We ran r2SCAN+rVV10 on Sn2GaCuEu2 (P3m1) and found that its G-modulus is 29.7 GPa and its E is 73.5 GPa. We ran PBE0 on calcium fluoroberyllate (I4_1/amd) and found that its calculated smallest direct gap is 11.05 eV and its mass per unit volume is 2.85 g/cc. When AuCaP (P6_3/mmc) is calculated with PBEsol, the V/N is 20.2 A^3/atom. In experiments on it, the volume is 20.47 Å³/atom (diffraction). When Tm3O3ICl2 (C2/m) is calculated with PBE (remark: 4f moments left out), the magnetic moment per atom is 0.00 μB/atom.